We ran DFT-PBE on ClFeP in Pmn21 and found that its calculated largest eigenvalue gap in the neighborhood of the Fermi level is 0.629 eV and its calculated energy gap between occupied and unoccupied states is 0.629 eV. When a Va_Se^× center in a sheet of GaSe (32 atoms/cell) is calculated with DFT-HSE06, the calculated largest eigenvalue gap in the neighborhood of the Fermi level is 2.196 eV and the calculated energy gap between occupied and unoccupied states is 2.196 eV. When a neutral Si vacancy (site 2 of 9) in GeSi9 in Cm (30-atom cell) is calculated with SCAN (remark: doubtful), the calculated largest eigenvalue gap in the neighborhood of the Fermi level is 0.321 eV. We ran DFT (LDA) on a neutral H interstitial in 2H-MoTe2 in P63/mmc (24-atom cell) and found that its calculated largest eigenvalue gap in the neighborhood of the Fermi level is 0.536 eV and its calculated energy gap between occupied and unoccupied states is 0.000 eV. In the lab, undoped MoTe2 (2H, P63/mmc) shows a band gap of 0.88 eV (300 K, infrared measurement at ambient conditions). When Ge3N8Si3 in P-6 is calculated with HSE06@PBE, the calculated largest eigenvalue gap in the neighborhood of the Fermi level is 4.473 eV and the calculated energy gap between occupied and unoccupied states is 4.473 eV. We ran DFT-HSE06 on an O_i^× center in HfO6Pb2Ti in P4mm (30 atoms/cell) and found that its calculated largest eigenvalue gap in the neighborhood of the Fermi level is 3.740 eV and its calculated energy gap between occupied and unoccupied states is 3.740 eV. We ran DFT-PBEsol on Zn6S5Se in P3m1 and found that its calculated largest eigenvalue gap in the neighborhood of the Fermi level is 1.349 eV and its calculated energy gap between occupied and unoccupied states is 1.349 eV. We ran HSE06+D3(BJ) on a Cl_Se center in Mg4Se3Te in P-43m (1 out of 12) and found that its calculated largest eigenvalue gap in the neighborhood of the Fermi level is 2.216 eV, its calculated energy gap between occupied and unoccupied states is 0.000 eV and its largest single-site spin moment (m_max) is 0.014 μ_B. We ran PBEsol+U on CaCu2O2 in I41/amd and found that its calculated largest eigenvalue gap in the neighborhood of the Fermi level is 1.885 eV and its calculated energy gap between occupied and unoccupied states is 1.885 eV. When an Al_Ga^× center (site 2 of 2) in AlGaN2 in P3m1 (32 atoms/cell) is calculated with PBE0@PBE, the calculated largest eigenvalue gap in the neighborhood of the Fermi level is 4.732 eV and the calculated energy gap between occupied and unoccupied states is 4.732 eV. When a F_O center (2-fold site) in Au2O3 in Fdd2 (1 out of 18) is calculated with optB86b-vdW, the calculated largest eigenvalue gap in the neighborhood of the Fermi level is 0.584 eV and the calculated energy gap between occupied and unoccupied states is 0.000 eV. We ran DFT-r2SCAN on a Sb_Si center in willemite-II N4Si3 in I-43d (1 out of 12) and found that its calculated largest eigenvalue gap in the neighborhood of the Fermi level is 1.753 eV and its calculated energy gap between occupied and unoccupied states is 0.142 eV. Measurements on undoped N4Si3 (amorphous) find a band gap of 5.0 eV (298 K). We ran DFT-PBE on galena (PbS) and found that its calculated largest eigenvalue gap in the neighborhood of the Fermi level is 0.497 eV and its calculated energy gap between occupied and unoccupied states is 0.497 eV. When it is measured, the band gap is 0.41 eV (cubic, 298 K). When I substituting for S (site 3 of 5) in Cd8S5Se3 in P3m1 (1 in 15) is calculated with BLYP, the calculated largest eigenvalue gap in the neighborhood of the Fermi level is 0.566 eV and the calculated energy gap between occupied and unoccupied states is 0.000 eV. We ran DFT (LDA) on Ag substituting for Si in SiO2 in I41/amd (1 in 10) and found that its calculated largest eigenvalue gap in the neighborhood of the Fermi level is 4.035 eV and its calculated energy gap between occupied and unoccupied states is 0.364 eV. As measured, undoped SiO2 (phase not stated) has a band gap of 9.0 eV (indirect). When B1 PbSe is calculated with DFT-HSE06, the calculated largest eigenvalue gap in the neighborhood of the Fermi level is 0.902 eV and the calculated energy gap between occupied and unoccupied states is 0.902 eV. Experimentally, PbSe (Fm-3m) has a band gap of 0.27 eV (approximate).